First-principles data

formula & space group & case & experimental value & functional & remark & top zone-centre optical mode [cm^-1] \\
\hline
Sn2Si3Ge5 & R3m & - & - & SevenNet-l3i5 (machine-learned potential) & without LO-TO splitting & 406 \\
Al6NbTi & C2/m & - & - & PET-OMat-S (machine-learned potential) & without LO-TO splitting & 342 \\
AlFH2 & P4/mmm & - & - & r2SCAN & without LO-TO splitting & 2021 \\
AgCl2Na & P4/mmm & - & - & PBEsol & without LO-TO splitting & 216 \\
niobium monophosphide & I41md & +1% (100) biaxial strain & unstrained NbP (non-centrosymmetric body-centred tetragonal (NbAs type), I41md): highest zone-centre phonon = 389.2 cm⁻¹ (single crystal, 300 K, polarized micro-Raman) & PET-MAD-S 1.6 (machine-learned potential) & without LO-TO splitting & 353 \\
Mg2Pb & Fm-3m & +0.75% biaxial strain in the (001) plane & - & EAM (force field) & without LO-TO splitting & 162 \\
BaZrIn6 & P4/mmm & - & - & PET-MAD-S 1.6 (machine-learned potential) & without LO-TO splitting & 149 \\
wurtzite boron monophosphide & - & +1% (0001) biaxial strain & unstrained BP (zinc blende, F-43m): highest zone-centre phonon = 794 cm⁻¹ (300 K, Raman scattering) & GFN1-xTB (tight binding) & without LO-TO splitting & 777 \\